PBE gives B2 AgSc (#221) a lattice constant a of 3.437 Å, a crystallographic density Dx of 6.252 g/cc, an average distance from each atom to its closest neighbor of 2.976 Å and a mean Ag–neighbor distance (8 nearest neighbors) of 2.976 Å. Experimentally, it has a = 3.412 Å (experimental lattice constant quoted from earlier work). PBE+D3(BJ) gives aluminum-site iron (Fe_{Al}) (site 2 of 4) in Al₂SeS (#160) (6.25% Fe doping) a lattice constant a of 3.648 Å, a lattice parameter c of 47.34 Å, an average distance from the dopant site to its 4 nearest neighbors of 2.378 Å and a relative variation of the volume per atom of -0.739 %. PBE gives In2AlP3 (P-3m1) a lattice constant a of 3.810 Å, a lattice parameter c of 9.333 Å, a crystallographic density Dx of 4.947 g/cc, an average distance from each atom to its closest neighbor of 2.654 Å and a shortest interatomic distance of 2.571 Å. PBEsol predicts that cadmium-site copper (Cu_{Cd}) in H₂CdO₂ (#8) (sublattice concentration 1/6) has a lattice constant a of 6.486 Å, a b lattice parameter of 9.963 Å, a lattice parameter c of 3.343 Å and a relative variation of the volume per atom of -3.648 %. PBEsol predicts that indium monophosphide has a lattice constant a of 5.878 Å. In the lab, it shows a = 5.869 Å (cubic). PBE gives silicon-site arsenic (As_{Si}) (next to 4 Co) in NiCo₃Si₈ (#47) (sublattice concentration 1/16) a lattice constant a of 3.824 Å, a b lattice parameter of 5.391 Å, a lattice parameter c of 7.605 Å, an average distance from the dopant site to its 4 nearest neighbors of 2.344 Å and a relative variation of the volume per atom of 1.241 %. PBE gives NiCo₆Fe₇ (#10) a lattice constant a of 6.343 Å, a b lattice parameter of 2.869 Å and a lattice parameter c of 8.964 Å. PBE gives In₆ZnGeN₈ (#156) a lattice constant a of 6.996 Å and a lattice parameter c of 5.656 Å.